## ordered CuI0.25Cl0.75 (#215)
HSE06 results
remark: doubtful: the pseudopotential, basis or grid may have caused an error
calculated VBM–CBM gap: 1.61 eV

## CaMn4Ge6 (001) surface (#121), 13.1 Å thick film
PBEsol results
electronic DOS in a window of about ±0.2 eV centered on the Fermi energy: 0.499 states/eV per atom
spin polarization ratio near the Fermi energy: -51.47 %
max. atomic spin moment ms: 2.238 μ_B

## MgFeRhPt (F-43m), (110) surface, 6.4 Å film
PBEsol+DMFT results
long-time d-shell moment in the paramagnet (maximum over sites): 2.952 μ_B
largest equal-time local magnetic moment of any d shell: 3.088 μ_B

## Pd12Zn3Bi (P4/mmm), neutral Bi-on-Pd antisite (site 3 of 5), 32-atom cell, from the pure elements
PBEsol results
energy of formation: -0.04 eV

## MgZrSe2 (#194)
SevenNet-l3i5+D3(BJ) (machine-learned potential) results
modulus of rigidity (Hill average): 43.15 GPa
VRH Young's modulus: 111.8 GPa
C11: 140.2 GPa
C12: 65.26 GPa
C13: 60.13 GPa
C33: 171.8 GPa

## Mn2Pd3Ag4Au2 (C2/m)
PET-OMat-S (machine-learned potential) results
S-wave velocity of the polycrystalline material: 1.862 km s⁻¹
Debye temperature (elastic): 244.6 K

## V2O5 (#43), neutral O vacancy (site 2 of 3), supercell of 28 atoms
GW (G0W0 from r2SCAN) results
remark: doubtful
calculated width of the largest electronic gap close to EF: 3.100 eV
measured: undoped V2O5 (Pmmn): optical gap 2.31 eV (powder, diffuse reflectance)

## WRh3 (#194), Sr substitutional on Rh, 8.33% Sr-doped
HSE06 results
electronic DOS in a window of about ±0.4 eV centered on the Fermi energy: 0.556 states/eV per atom

## Cd5Zn2Se3Te4 (#1), neutral F interstitial, 28-atom supercell, referenced to the pure elements
PET-MAD-S 1.6 (machine-learned potential) results
energy of formation: -2.40 eV

## PdTl2F5 (#123), neutral Pd interstitial, supercell of 32 atoms
PBEsol results
electronic DOS in a window of about ±0.4 eV centered on the Fermi energy: 0.234 states/eV per atom

## Ni2CuAl4 (11-20) surface (#166), 6.1 Å thick film
r2SCAN results
electronic DOS in a window of about ±0.2 eV centered on the Fermi energy: 0.419 states/eV per atom

## half-Heusler UNiSn
PBEsol results
electronic DOS in a window of about ±0.4 eV centered on the Fermi energy: 2.084 states/eV per atom
spin polarization ratio near the Fermi energy: 82.05 %
max. atomic spin moment ms: 1.739 μ_B

## Ge5Sb3 (#221)
r2SCAN results
remark: doubtful
Debye temperature (elastic): 265.7 K

## HfZrCoSi2 (#119)
PBEsol+DMFT results
long-time d-shell moment in the paramagnet (maximum over sites): 0.515 μ_B
largest equal-time local magnetic moment of any d shell: 1.505 μ_B
QP mass enhancement: 1.382

## Hf3Ni4Ge2Si2 (#12), Ga substitutional on Si, substituted fraction x = 1/6
r2SCAN results
cell parameter a: 7.483 Å
b: 12.74 Å
unit cell dimension c: 3.853 Å
average distance from the impurity site to the 6 nearest atoms: 2.411 Å
lattice volume change on a per-atom basis: 0.627 %

## wolframite-type MgWO4 (P2/c), Cu substituting for Mg, 1 in 4
PBEsol results
total magnetization of the cell: 1 μ_B
max. atomic spin moment ms: 0.630 μ_B

## Ti3Si5C8 (#156)
r2SCAN results
formation energy per atom: -0.26 eV atom⁻¹

## Rh4InSe8 (#216)
PBEsol results
calculated VBM–CBM gap: 0.00 eV

## Sc2HfIr2 (11-20) surface (#164), 6.7 Å thick film
HSE06 results
remark: doubtful: it includes the strain energy of another functional's geometry
surface energy σ: 1.81 J/m2

## InAuZrTe3, slab cut parallel to the (010) plane, slab thickness of about 8 Å, indexed in the ordered cell, In atoms nearest the surface replaced with Tl
HSE12s results
WF: 3.72 eV

## Ta2MoN3 (P-6m2), neutral N vacancy (next to 6 Ta), 24-atom cell
HSE06 results
electronic DOS in a window of about ±0.4 eV centered on the Fermi energy: 0.314 states/eV per atom

## Pd2B (#58)
optB88-vdW results
electronic DOS in a window of about ±0.4 eV centered on the Fermi energy: 0.266 states/eV per atom

## Ba3Zr2PbO9 (#164), Sc substitutional on Zr, substituted fraction x = 1/6
MACE-MPA-0 (machine-learned potential) results
energy of substitution: 1.55 eV

## Sn4GeSSe9 (#8)
r2SCAN+D3(BJ) results
mean interlayer distance: 6.189 Å